DFT results

VInSr₂O₆ [Fm3̄m, #225]
functional: DFT-r2SCAN
V/N: 13 Å3/atom

GaB₂N₃ [R32, #155]
functional: rVV10
V/N: 11 Å3/atom

ordered Ge₀.₅Si₀.₅O₂ [I4̄, #82], -1.5% isotropic strain within the (110) plane
functional: PET-OMat-S (machine-learned potential)
V/N: 16 Å3/atom

Ruddlesden-Popper ZrSr₂O₄, +1.6% isotropic strain within the (001) plane
functional: rigid-ion Morse (force field)
V/N: 16 Å3/atom

rock-salt ZnS
functional: DFT-r2SCAN
V/N: 16 Å3/atom
observed: ZnS (4-layer polytype, P63mc): volume = 19.81 Å³/atom (diffraction)

ordered Sn₀.₅Si₀.₅Se₂ [C2, #5], -3% isotropic strain within the (010) plane
functional: DFT-PBE
V/N: 32 Å3/atom

rock-salt NaCl [Fm-3m]
functional: PBE+D3
V/N: 23 Å3/atom
observed: volume = 22.19 Å³/atom (diffraction)

In5BP2As4 [P1]
functional: PET-OMAD-S+D3(BJ) (machine-learned potential)
V/N: 24 Å3/atom

VGaO₄ [Cmmm, #65]
functional: DFT-PBE
V/N: 10 Å3/atom

ZrHfN [Cmmm, #65]
functional: SevenNet-l3i5 (machine-learned potential)
V/N: 16 Å3/atom

PbSiC₂ [P3m1, #156]
functional: DFT (LDA)
V/N: 14 Å3/atom

SnHfPb₂O₆ [P4mm, #99]
functional: rSCAN
V/N: 14 Å3/atom